Calculated properties

With r2SCAN, we obtain for rock-salt InN an atomic volume of 12.6 Å^3/atom. When InN (P63mc) is measured, the volume is 15.39 Å³/atom (diffraction).
With LAK, we obtain for rock-salt AlN (at 10 GPa) an atomic volume of 8.0 Å^3/atom. In experiments on AlN (P63mc) at ambient pressure, the volume is 10.43 Å³/atom (diffraction).